DFT results

According to LDA, Mg2Fe3In (R-3m) has a lowest q = 0 optical phonon frequency ν_opt (minus sign if imaginary) of 102.0 cm-1.
At the SCAN+rVV10 level, V3Se (I-42m) (+1.5% uniaxial strain along [001]) shows a calculated VBM–CBM gap of 0.00 eV.
At the r²SCAN level, rhombohedral Ni₃Co₃Ru (R3m, rhombohedral) (+2.25% (0001) biaxial strain) shows an εzz (z normal to the (0001) plane) of -1.268 %.
Measurements on SiC (cubic, F-43m) at ambient pressure find a smallest direct gap of 6.0 eV (300 K). At the LDA level, 21R-SiC (R3m) (at 8 GPa) shows a calculated lowest direct band-gap energy E_dir of 2.975 eV.
According to HSE12s, NaCl-type mercury oxide (at 16 gigapascals) has a near-Fermi-level density of states (DOS, window half-width ≈ 0.2 eV) of 0.197 states/eV per atom and an average Fermi velocity of 3.710 10⁵ m/s.
According to LDA, Cu2Ge (Fm-3m) has a bulk modulus B0 of 130 GPa.
At the HSE06 level, Ni2P (I4/mcm) shows a near-Fermi-level density of states (DOS, window half-width ≈ 0.4 eV) of 0.403 states/eV per atom.
At the LDA level, Hf3Ir2PdGaAl2 (Amm2) shows a calculated VBM–CBM gap of 0.00 eV.
At the LDA level, tetragonal Ni₂PtCo (P4/mmm, tetragonal) (remark: doubtful: it includes the strain energy of another functional's geometry) shows a formation enthalpy of -0.03 eV atom⁻¹.
According to r²SCAN, ZnGa4As4S (R3m) has a mh* (harmonic average over directions) of 0.162 m_0.
At the WC level, orthorhombic Cu₅AuAg₂ (Imma, orthorhombic) (remark: doubtful: it includes the strain energy of another functional's geometry) shows an energy per atom referenced to the Cmmm atomic arrangement of -9.365 meV per atom.
At the PET-OMat-S (machine-learned potential) level, GdMnRuGe2 (I-4m2) (+1% biaxial strain in the (001) plane) shows an E_strain of 1.658 meV per atom and a mean in-plane stress (negative in compression) of 1.493 GPa.
According to r²SCAN, Ca2InAgTe4 (P2/m) has a volume of 30.3 Å^3/atom.
According to rVV10, cubic Kr (krypton) (Im-3m, cubic) has a volume of 43.1 Å^3/atom.
According to SCAN, La2AgAuO4 (P-1) (-1% uniaxial strain along [010]) has an electron band mass of 0.61 m_0.
At the PBEsol level, trigonal Cs₃H₂F (P-3m1, trigonal) shows an electron band mass of 0.53 m_0.
At the SevenNet-l3i5 (machine-learned potential) level, monoclinic Ti₃SrBa₂O₉ (Cm, monoclinic) shows a formation enthalpy of -3.11 eV atom⁻¹.
When CO2 (Pa-3) is measured, the volume is 14.82 Å³/atom (150 K, diffraction). According to MS-PBEl, orthorhombic CO₂ (carbon dioxide) (C222₁, orthorhombic) has a volume of 8.1 Å^3/atom.
At the r²SCAN+rVV10 level, rhombohedral MnSr₂Br₆ (R-3, rhombohedral) shows a volume of 31.9 Å^3/atom.
At the PBEsol level, pyrite platinum pernitride ((111) in-plane biaxial strain of -1.5%, no out-of-plane cell relaxation) shows a mh* (harmonic average over directions) of 0.284 m_0, an E_strain of 10.20 meV per atom and a mean in-plane stress (negative in compression) of -12.28 GPa.
According to PBEsol, monoclinic NbTaSi₂P₂ (Pm, monoclinic) (remark: without LO-TO splitting) has a maximum zone-center phonon frequency (no LO-TO splitting) of 405 cm-1.
At the HSE06 level, HfZr2Pt4Ge4 (Immm) shows a near-Fermi-level density of states (DOS, window half-width ≈ 0.4 eV) of 0.222 states/eV per atom.
At the GW (G0W0@HSE06) level, trigonal Al₄Ga₂Sb₅P (P3m1, trigonal) shows a calculated VBM–CBM gap of 0.90 eV.
According to r²SCAN, triclinic Fe₄As₃PSe₄ (P1, triclinic) (P1 site ordering, fraction of unlike pairs = 40%) has a relative energy vs. the P1 ordering with 50% heteroatomic pairs of -0.753 meV per atom.